DFT results

Q: What does WC give for trigonal BaLu2Se3 (space group P-3m1, trigonal)?
A: The density of states within about 0.2 eV of the Fermi level is 0.417 states/eV per atom.

Q: What does PET-OMAD-S+D3(BJ) (machine-learned potential) give for CsYSe2 (space group P-3m1)?
A: The shear modulus (Hill average) is 22.31 GPa, the Young's modulus (Hill average) is 56.67 GPa, the elastic constant C11 is 66.76 GPa, the elastic constant C12 is 26.45 GPa, the elastic constant C13 is 23.71 GPa and the elastic constant C33 is 90.99 GPa.

Task: estimate the HSE03 result for In4NP2Sb (space group P-4m2).
Answer: density of states within about 0.2 eV of the Fermi level 0.084 states/eV per atom, shear modulus (Hill average) 31.64 GPa, Young's modulus (Hill average) 82.55 GPa, elastic constant C11 123.7 GPa, elastic constant C12 38.77 GPa and elastic constant C13 55.49 GPa

Q: What does r2SCAN+D3(BJ) give for CaCl2 (space group P-3m1)?
A: The volume is 27.5 Å³/atom.
Experiment gives CaCl2 (Pnnm) a volume of 28.09 Å³/atom (diffraction).

Task: estimate the HSE06 result for orthorhombic CaB2Se4 (space group Cccm, orthorhombic).
Answer: calculated band gap 2.36 eV

Q: What does PET-OMAD-S (machine-learned potential) give for rhombohedral Sn2Ge3 (space group R3m, rhombohedral) (remark: metallic, and in good metals electrons carry most of the heat; the lattice part leaves out scattering by electrons, so may be too high)?
A: The lowest optical phonon at the zone centre (negative if imaginary) is 28.53 cm⁻¹, the mean lattice thermal conductivity at 300 K is 11.32 W/(m K), the lattice thermal conductivity across the c axis at 300 K is 12.62 W/(m K) and the mean lattice thermal conductivity at 300 K with a single isotope of each element is 11.94 W/(m K).

Task: estimate the HSE06 result for TaInO2 (space group R-3m).
Answer: density of states within about 0.2 eV of the Fermi level 0.366 states/eV per atom and mean Fermi velocity 6.856 10⁵ m/s

Task: estimate the PBEsol result for triclinic WHfNbO6 (space group P1, triclinic) (in the WHfTiO6 lattice) (remark: without LO-TO splitting).
Answer: top optical phonon 927 cm-1

Q: What does MS-PBEl give for BaPBiO6 (space group P312)?
A: The energy of formation is -1.73 eV/atom.

Q: What does PBEsol give for Ti3NbAl4 (space group C2)?
A: The bulk modulus is 125 GPa.

Task: estimate the HSE06 result for tetragonal La2N (space group P4/mmm, tetragonal).
Answer: calculated band gap 0.00 eV

Q: What does PBEsol+DMFT give for cubic IrNi3 (space group Pm-3m, cubic)?
A: The largest lasting moment of a d shell in the paramagnet is 0.177 μB, the largest instantaneous moment of a d shell is 1.065 μB and the mass enhancement of the quasiparticles is 1.508.

Task: estimate the SevenNet-l3i5 (machine-learned potential) result for orthorhombic SrTiSi2O7 (space group Cmcm, orthorhombic) (+0.75% [001] uniaxial strain).
Answer: volume 13.0 Å³/atom

Task: estimate the HSE06 result for BaNi2Cd (space group R-3m).
Answer: lowest optical phonon at the zone centre (negative if imaginary) 51.66 cm⁻¹

Task: estimate the Stillinger-Weber (force field) result for monoclinic CdZn2TeSe2 (space group Cm, monoclinic).
Answer: volume 26.2 Å³/atom

Task: estimate the PBEsol result for tetragonal NbNi2Si2 (space group I4/mmm, tetragonal).
Answer: bulk modulus 209 GPa

Q: What does HISS+SOC give for trigonal Mg2ZnAs2 (space group P3m1, trigonal)?
A: The calculated smallest direct gap is 1.706 eV.

Q: What does optB86b-vdW give for orthorhombic ScHf2N2 (space group Immm, orthorhombic) (remark: doubtful: it includes the strain energy of another functional's geometry)?
A: The energy of formation is -1.64 eV/atom.

Task: estimate the r2SCAN result for hexagonal KTe (space group P63/mmc, hexagonal).
Answer: volume 42.1 Å³/atom
Measurements on it find a volume of 42.70 Å³/atom (diffraction).

Task: estimate the PET-MAD-S 1.6 (machine-learned potential) result for monoclinic Au2CaSnS3Te (space group Cm, monoclinic).
Answer: volume 26.8 Å³/atom

Q: What does rev-vdW-DF2 give for GaSc2AlN4 (space group Pmmm) (remark: doubtful: it includes the strain energy of another functional's geometry)?
A: The energy of formation is -1.33 eV/atom.

Task: estimate the DD-RSH-CAM result for trigonal BaSnWO6 (space group P312, trigonal).
Answer: calculated smallest direct gap 5.579 eV

Task: estimate the HSE06+D3(BJ) result for tetragonal Cu2VS4 (space group P-42m, tetragonal) (+2.4% isotropic strain within the (001) plane).
Answer: density of states within about 0.2 eV of the Fermi level 0.572 states/eV per atom, energy relative to the unstrained cell 7.443 meV/atom and mean in-plane stress, positive in tension 2.585 GPa

Task: estimate the r2SCAN result for SrC6 (space group R-3m).
Answer: resistivity from phonons at 300 K (in the basal plane) 10.81 μΩ cm, resistivity from phonons at 300 K (along c) 43.89 μΩ cm, electron-phonon coupling constant λ 0.651 and electrons' mean free path at 300 K 9.611 nm